Computed values

[DFT-PBEsol] O3-NaCoO2 (R-3m): a-axis lattice constant = 2.890 Å, unit-cell edge length c = 15.38 Å, crystal density = 5.100 g/cm³, mean nearest-neighbour (NN) spacing = 2.023 Å, shortest Co–X distance (X in the first shell) = 1.925 Å, longest Co–neighbour distance in the first coordination sphere = 1.925 Å; vs experiment: a = 2.889, c = 15.609 Å (O3 three-layer trigonal, single crystal, hexagonal setting, single-crystal diffraction)
[GW (G₀W₀@PBEsol)] InAl3Sb4 (P-43m, #215): calculated minimum direct band gap = 1.397 eV